[DFT-PBEsol] Mn4Cu3Al in Immm: mean atomic volume = 11 A^3/atom
[HSE06+D3(BJ)] C3H6N6O5 in P21/c, at 3 GPa: mean atomic volume = 9 A^3/atom [experimental value: C3H6N6O5 (P21/c) at ambient pressure: volume 9.64 Å³/atom (173 K, diffraction)]